HSE run on rhombohedral BiGaO3 in R3c, no. 161 finished: computed band gap = 4.34 eV
GGA-PBEsol run on ZrWN2 in P-6m2, (11-20) surface, 3.6 Å film finished: density of states within about 0.2 eV of the Fermi level = 0.530 states/eV per atom
MACE-MPA-0 (machine-learned potential) run on α-Tb (remark: not the ground state) finished: volume = 32.1 Å³ per atom; vs experimental value: volume = 32.13 Å³/atom (diffraction)
HSE run on (100)-oriented α-H2Mg surface, 20.1 Å film finished: electron affinity = 2.47 eV
GGA-PBE run on Ag, thin (0001)-oriented layer, about 10 Å thick, with Au for the outermost Ag finished: work function = 4.96 eV
GGA-PBEsol run on orthorhombic BeHgSe2Te2Zn2 in Pmm2, no. 25 (remark: doubtful) finished: hole mass (harmonic mean over directions) = 0.534 m_e
rVV10 run on (010)-oriented monoclinic Si2TiZr surface in P21/m, no. 11, 7.4 Å film finished: density of states within about 0.2 eV of the Fermi level = 0.624 states/eV per atom
rev-vdW-DF2 run on ZnCl2 in R-3m, sheet, 3 layers finished: ionization energy = 7.95 eV
r²SCAN run on trigonal C5Si3V2 in P3m1, no. 156, Ga_Si (site 2 of 3), 1 in 12 finished: density of states within about 0.4 eV of the Fermi level = 0.333 states/eV per atom
GGA-PBE run on MoN in P63/mmc, (11-20) surface, 4.2 Å film (remark: doubtful) finished: density of states within about 0.2 eV of the Fermi level = 0.451 states/eV per atom
r2SCAN+rVV10 run on In2AsP in P3m1, (11-20) surface, 8.4 Å film finished: electron affinity = 3.90 eV
PET-OMat-S (machine-learned potential) run on monoclinic AlGaN3Y in Cc, no. 9 finished: bulk modulus = 154 GPa
GGA-PBEsol run on HfSn2SiO8 in Cmm2 finished: lattice constant a = 6.556 Å, lattice constant b = 6.570 Å, lattice constant c = 6.173 Å
HSE06@PBE run on (110)-oriented chalcopyrite AgGaSe2 surface in I-42d, no. 122, 6.3 Å film finished: ionization energy = 6.39 eV
LDA run on AlBAs2 in R3m finished: lattice constant a = 3.647 Å, lattice constant c = 18.47 Å
PBE+D3(BJ) run on In2SeS in P-3m1, sheet, 1 layer finished: cleavage energy = 0.29 J/m²